compound; symmetry; case; method; volume [A^3/atom]; expt.
Hf₄Si₃GeS₄; I-42m; -; PET-OMAD-S (machine-learned potential); 16.4; -
Ti2TaC3; P-3m1; -; DFT (PBEsol); 10.3; -
CsRb₃F₄; Pm-3m; -; PET-OMAD-S (machine-learned potential); 23.3; -
marcasite iron(II) disulfide; Pnnm; -; DFT (PBEsol); 13.0; volume 13.61 Å³/atom (diffraction)
gamma-TiCu; -; (001) biaxial strain, ε = +3%; DFT (PBEsol); 14.2; unstrained TiCu (P4/nmm): volume 14.22 Å³/atom (diffraction)
AgAl₃; P-3m1; -; DFT (PBEsol); 16.3; -
alpha-magnesium metal; -; -; DFT (PBEsol); 22.5; volume 23.24 Å³/atom (diffraction)
Ag; Fm-3m; +0.75% biaxial strain in the (001) plane; SCC-DFTB (tight binding); 19.3; unstrained Ag (Fm-3m): volume 16.87 Å³/atom (diffraction)
B3 beryllium telluride; -; at a pressure of 0.5 GPa; DFT (PBEsol); 21.9; -
sudburyite (palladium antimonide); P6₃/mmc; (0001) biaxial strain, ε = +3%; PBE+rVV10L; 21.4; unstrained PdSb (P63/mmc): volume 20.10 Å³/atom (diffraction)
marcasite-type ruthenium diarsenide; Pnnm; -; DFT (PBE); 17.2; volume 16.61 Å³/atom (diffraction)
β-tin; -; at a pressure of 2 GPa; DFT (PBEsol); 26.0; Sn (I41/amd) at ambient pressure: volume 27.06 Å³/atom (298 K, diffraction)
beryllium (Be); P6₃/mmc; -; DFT (PBE); 8.0; volume 8.11 Å³/atom (diffraction)
zinc(II) oxide (ZnO); -; (0001) biaxial strain, ε = -1%; DFT (PBEsol); 11.7; unstrained ZnO (P63mc): volume 11.90 Å³/atom (298 K, diffraction)
rock-salt TiC; Fm-3m; +1.6% biaxial strain in the (001) plane; MEAM (force field); 11.1; unstrained TiC (Fm-3m): volume 10.13 Å³/atom (diffraction)
lanthanum hexaboride (LaB₆); Pm-3m; -; DFT (PBEsol); 10.1; volume 10.26 Å³/atom (diffraction)
cubic BAs; F-43m; +1.5% biaxial strain in the (001) plane; DFT (PBEsol); 13.9; unstrained BAs (F-43m): volume 13.63 Å³/atom (diffraction)
CaSiF6; Fm-3m; -; vdW-DF-C09; 15.3; -
gahnite (zinc aluminate); -; under uniaxial strain of +0.8% in the [001] direction; DFT (PBEsol); 9.5; unstrained ZnAl2O4 (Fd-3m): volume 9.44 Å³/atom (diffraction)
Mg3HgSe4; P-43m; -; DFT (PBEsol); 26.8; -
Os; P63/mmc; at 6 GPa; DFT (PBEsol); 13.7; Os (P63/mmc) at ambient pressure: volume 13.99 Å³/atom (diffraction)
palladium(II) sulfide (PdS); P4₂/mmc; -; SCAN; 18.6; PdS (P42/m): volume 17.08 Å³/atom (diffraction)
zinc-blende GaAs; F-43m; at 2 GPa; DFT (PBEsol); 22.1; GaAs (F-43m) at ambient pressure: volume 22.59 Å³/atom (diffraction)
AgCuSn₂; P-3m1; -; PET-OMat-S (machine-learned potential); 21.8; -
CaAl2C2; P-3m1; -; DFT (PBEsol); 12.9; -
rock-salt BaTe; Fm-3m; +1.5% uniaxial strain along [001]; DFT (PBEsol); 42.3; unstrained BaTe (Fm-3m): volume 42.62 Å³/atom (diffraction)
Ta₂VN₃; P-6m2; -; DFT (PBEsol); 9.9; -
MgBeSe2; P3m1; -; PET-OMAD-S (machine-learned potential); 21.3; -
NbAlC; P4/nmm; -; r2SCAN meta-GGA; 13.1; -
B2NP; Amm2; -4.5% uniaxial strain along [100]; GFN1-xTB (tight binding); 10.4; -
B2 YMg; Pm-3m; -; r2SCAN meta-GGA; 27.8; volume 27.20 Å³/atom (diffraction)
cadmium sulphide (CdS); Cmc2₁; -; DFT (PBE); 25.9; CdS (F-43m): volume 24.81 Å³/atom (diffraction)